We ran BLYP on xenotime-type scandium(III) phosphate and found that its theoretical minimum direct energy gap is 4.54 eV. When Nb3Br8 (triniobium octabromide) [R-3m] is calculated with revPBE+D3, the theoretical minimum direct energy gap is 0.06 eV. Experimentally, it has an optical gap of 0.37 eV (layer-dimerized low-temperature phase, single crystal, FTIR transmission spectroscopy).